First-principles data

ordered SrAl0.75In0.25Sn (P3m1) by r2SCAN meta-GGA -> electronic density of states near the Fermi level (within about 0.4 eV) 0.205 states/eV per atom, enthalpy of mixing ΔH_mix from the P63/mmc end members SrInSn and SrAlSn 6.798 meV per atom
Fe3Sn (P6_3/mmc) by r2SCAN+rVV10 -> electronic density of states near the Fermi level (within about 0.4 eV) 0.511 states/eV per atom, spin polarization ratio near the Fermi energy -24.76 %, max. atomic spin moment ms 2.624 μ_B [measured: ordered moment 2.27 μB (single crystal, for Fe, 2 K, SQUID saturation magnetisation per Fe)]
PbSiGe2 (P3m1), neutral vacancy on the germanium sublattice (next to 1 Pb and 3 Si), periodic cell with 32 atoms by DFT-LDA -> electronic density of states near the Fermi level (within about 0.4 eV) 0.287 states/eV per atom
WMo (C2/m), Mn substituting for W (next to 4 Mo and 4 W), 1 in 12 by GGA-PBEsol -> electronic density of states near the Fermi level (within about 0.4 eV) 0.625 states/eV per atom, spin polarization ratio near the Fermi energy 10.44 %, net magnetic moment of the simulation cell (spin only) 1.99 μ_B, max. atomic spin moment ms 2.001 μ_B